HSEsol gives magnesium germanium arsenide (space group I4̄2d, #122) a calculated band gap of 1.45 eV. MACE-MPA-0+D3(BJ) (machine-learned potential) predicts that silver indium sulfide (space group P4̄m2, #115) has an atomic volume of 24.3 A^3/atom. Measurements on AgInS2 (R-3m) find a volume of 19.76 Å³/atom (diffraction). LDA gives ordered ScTa₀.₅Nb₀.₅RuFe (space group P4mm, #99) (superlattice with 1/1 periodicity) (remark: doubtful: it includes the strain energy of another functional's geometry) a heat of formation of -0.41 eV atom⁻¹. GGA-PBE predicts that GaSbAl₂N₂As₂ (space group P3m1, #156) (superlattice with 1/1 periodicity) has a heat of formation of -0.02 eV atom⁻¹. LDA gives MgLi (space group P3̄m1, #164) (superlattice with 2/2 periodicity) a calculated band gap of 0.00 eV. LAK gives MnFe3Pt2Co2 (space group Amm2) a density of states within about 0.4 eV of the Fermi energy of 0.533 states/eV per atom, a degree of spin polarisation around EF of -51.70 % and a largest local magnetic moment (spin contribution) of 3.708 μ_B. optB88-vdW predicts that MnP-type PtGe (space group Pnma) has an atomic volume of 17.3 A^3/atom. Experimentally, it has a volume of 16.14 Å³/atom (diffraction). HSE06+D3(BJ) gives an isolated sheet of ordered In₀.₅Ga₀.₅S₀.₅Se₀.₅ (2L, θ = 180°, Se atop In) (remark: doubtful) an E_vac − E_VBM of 6.66 eV. GGA-PBEsol predicts that Ta₂CuLiO₆ (space group R32, #155) (superlattice with 1/1 periodicity) has a mass density of 8.166 g cm⁻³, a mean nearest-neighbour distance of 1.969 Å, a unit cell dimension a of 5.173 Å, a c of 13.91 Å, a mean Li–neighbor distance (3 nearest neighbors) of 1.950 Å and a mean Cu–neighbor distance (3 nearest neighbors) of 1.981 Å. r²SCAN gives ordered MgSn₀.₅Ge₀.₅O₃ (space group Cm, #8) (superlattice with 1/1 periodicity) (remark: doubtful: it includes the strain energy of another functional's geometry) a heat of formation of -2.21 eV atom⁻¹. rev-vdW-DF2 predicts that WTiSe₄ (space group P6̄m2, #187) has an atomic volume of 21.2 A^3/atom. MACE-MPA-0+D3(BJ) (machine-learned potential) gives Ca₂Sr₂As₂O (space group I4/mmm, #139) (superlattice with 1/1 periodicity) an elastic stiffness constant C44 of 29.22 GPa, a maximum phonon frequency at Γ (simulation cell) of 358.1 cm-1, a polycrystalline Poisson's ratio ν (Hill average) of 0.252, a longitudinal sound speed in the polycrystalline material of 5.048 km s⁻¹, a speed of sound (shear waves, polycrystal) of 2.906 km s⁻¹ and a Debye temperature derived from elastic moduli of 326.5 K.